crystal & space group & system & experimental value & functional & c-axis lattice parameter [Å] & crystallographic density Dx [g/cm3] & average nearest-neighbor distance [Å] & min. N–1NN distance [Å] & distance from nitrogen to the furthest atom in its first coordination sphere [Å] & mean ε_trans [%] \\
\hline
Nb4N5 & No. 87 & +1.5% [100] uniaxial strain & unstrained Nb4N5 (I4/m): a = 6.853, c = 4.27 Å (powder) & r2SCAN meta-GGA & 4.266 & 7.171 & 2.111 & 2.079 & 2.252 & -0.272 \\